Computed values

rock-salt SrO in Fm-3m by optB88-vdW => calculated min. direct gap 3.418 eV [expt.: smallest direct gap = 5.79 eV (NaCl structure, 2 K, at X)]
ZnO in P42/mnm, no. 136 by HSE06@PBE => calculated min. direct gap 2.536 eV [expt.: ZnO (P63mc): band gap = 3.2 eV (bulk)]
lonsdaleite (C), +2% biaxial strain in the (0001) plane, other dimensions held by SCC-DFTB (tight binding) => calculated min. direct gap 6.191 eV [expt.: unstrained C (diamond, Fd-3m): smallest direct gap = 7.12 eV (natural diamond, onset of direct absorption, optical absorption)]
wurtzite GaSb in P63mc by PBEsol+D3(BJ) => calculated min. direct gap 0.193 eV [expt.: GaSb (P63mc): band gap = 0.84 eV (nanostructure, monochromated valence EELS onset)]